compound, space group, system, experiment, theory, volume [Å³/atom]
NbTiSi (niobium titanium silicide), I4/mmm, -, -, PBEsol, 15
NiAs-type titanium monoarsenide, P6₃/mmc, pressurized to 8 GPa, -, vdW-DF3-opt1, 16
caesium nitrate, R3m, -, CsNO3 (P31): volume = 17.70 Å³/atom (diffraction), HSE06, 22
Si₂CGe, P6₃mc, -, -, PET-OMAD-S (machine-learned potential), 15
MgSrCu₂ intermetallic, P6₃/mmc, -, -, LDA, 21
ZrPt₈ intermetallic, I4/mmm, -, -, PET-OMat-S (machine-learned potential), 16
V₂FeNi₉ intermetallic, Immm, -, -, PBEsol, 11
ordered Cd₀.₆Hg₀.₄Se, R3m, -, -, Stillinger-Weber (force field), 28
Hf3TiRh4Sb4, P-43m, -, -, rSCAN, 20
BaAgI₂Br, C2, -, -, PBEsol, 37
Y₃Ni₂CuAl₃ intermetallic, P6̄2m, -, -, r²SCAN, 18
CaCuAs (calcium copper arsenide), P6₃/mmc, -, -, LDA, 19